Within LDA, Bi2O2Se in I4/mmm, #139 (at 10 GPa) is found to have a calculated Eg of 0.5 eV.
Within TASK, CN in Pnnm (-0.5% uniaxial strain along [010]) is found to have a calculated Eg of 4.3 eV.
Within HSE06, Zn2MgSb2 in C2/m, #12 is found to have a calculated Eg of 0.0 eV.
YPb2 in Cmcm was studied in HSEsol+SOC, where its calculated Eg equals 0.0 eV.
C2F6O3 in P-1, #2 (at 6 GPa) was studied in HSE06+D3(BJ), where its calculated Eg equals 7.9 eV.
As measured, In0.5Ga0.5N (alloy, wurtzite, P63mc) has a band gap of 1.75 eV (film, 295 K, optical absorption). GaInN2 in R-3m, #166 (-0.8% biaxial strain in the (10-10) plane) was studied in LAK, where its calculated Eg equals 1.4 eV.
Experimentally, unstrained GeO2 (rutile, P42/mnm) has a band gap of 4.6 eV. Within PBEsol+D3(BJ), beta-cristobalite-type GeO2 in I-42d, #122 (+2.4% uniaxial strain along [001], other dimensions held) is found to have a calculated Eg of 4.1 eV.
Within r2SCAN, Sc3GeSe2 in Immm, #71 is found to have a calculated Eg of 0.0 eV.
GaInMg4As2N8 in Pm, #6 (on the lattice of Mg4InGaSb2N8) was studied in r2SCAN+D3(BJ)-ATM, where its calculated Eg equals 1.8 eV.
Al2ZnO4 spinel was studied in r2SCAN, where its calculated Eg equals 4.8 eV.
Measurements on HfO2 (phase not stated) find a band gap of 5.9 eV. Within HSEsol, HfO2 in Pca21 is found to have a calculated Eg of 5.9 eV.
Measurements on In0.25Ga0.75As (alloy, F-43m) find a band gap of 1.18 eV (film, strained on GaAs, optical measurement). Within HSE06, InGa3As4 in R3m is found to have a calculated Eg of 0.7 eV.